Zr3SnO8 (P-43m) was studied in rigid-ion Morse (force field), where its volume equals 11.1 Å³ per atom.
When MgMoO4 (C2/m) is measured, the volume is 13.23 Å³/atom (293 K, diffraction). Within DFT-LDA, magnesium molybdate (No. 14) is found to have a volume of 26.4 Å³ per atom.
Within PET-OMAD-S (machine-learned potential), YIn₂AlN₄ (No. 6) is found to have a volume of 14.6 Å³ per atom.
Within PET-OMat-S (machine-learned potential), ordered Zr₀.₅Ti₀.₅Nb₂Mo₃ (No. 12) is found to have a volume of 17.0 Å³ per atom.